Simulation summary

* SrMg₁₄MnO₁₆ (Pmmm, #47): r2SCAN+U computed electronic band gap 2.24 eV
* TiHSeBr (R3m, #160): DFT-HSE06 computed electronic band gap 1.79 eV
* ordered Cd₀.₂Zn₀.₈S (P3m1, #156): DFT-HSE06 computed electronic band gap 2.57 eV [measured: Cd0.2Zn0.8S (alloy, F-43m): band gap 3.25 eV (film, 190 nm, optical absorption)]
* Ba₁₂Pd₅Pt (C2/m, #12): r2SCAN+rVV10 computed electronic band gap 0.00 eV
* LiSr₂RuO₆ (P2₁/c, #14): DFT-HSE06 computed electronic band gap 0.80 eV
* SrSi6N8 (Imm2): GW (G0W0@r2SCAN) computed electronic band gap 5.24 eV [measured: band gap 3.6 eV (powder, diffuse reflectance edge)]
* Au6ZnBi (P4/mmm): DFT-r2SCAN computed electronic band gap 0.00 eV
* LaY2Mg (P4mm): DFT-r2SCAN computed electronic band gap 0.00 eV
* Cu₂SnP (Pmmn, #59): DFT-r2SCAN computed electronic band gap 0.00 eV
* Cs₄IrO₆ (R-3c, #167): DFT-r2SCAN computed electronic band gap 0.00 eV
* BaAg₂CrS₄ (I-42m, #121): DFT-HSE06 computed electronic band gap 0.99 eV
* Cs₂Na(CO₃)₂ (R-3m, #166): DFT-HSE06 computed electronic band gap 0.00 eV
* Cs₂CuCl₂F₄ (I4/mmm, #139): DFT-HSE06 computed electronic band gap 2.69 eV
* TiMnNiAl (F-43m): DFT-HSE06 computed electronic band gap 0.49 eV
* AcAlPuO6 (P312): DFT-HSE06 computed electronic band gap 2.66 eV
* NaVI4 (P-1): DFT-HSE06 computed electronic band gap 1.38 eV
* Ce₅Si₄ (P4₁2₁2, #92): DFT-r2SCAN computed electronic band gap 0.00 eV
* RbHgF₄ (C2/c, #15): DFT-HSE06 computed electronic band gap 2.24 eV
* CsRbTeF₆ (P3, #143): DFT-r2SCAN computed electronic band gap 5.26 eV
* CoNi₅Ir₂ (Pbam, #55): DFT-r2SCAN computed electronic band gap 0.00 eV
* Na₄FeSbO₆ (C2, #5): DFT-HSE06 computed electronic band gap 3.72 eV
* Cu6GaO8Cl (Fm-3m): DFT-HSE06 computed electronic band gap 0.61 eV
* InTiTaO₆ (P-31c, #163): DFT-HSE06 computed electronic band gap 4.22 eV
* MgZr₃PdPt₂In₂ (Amm2, #38): DFT-r2SCAN computed electronic band gap 0.00 eV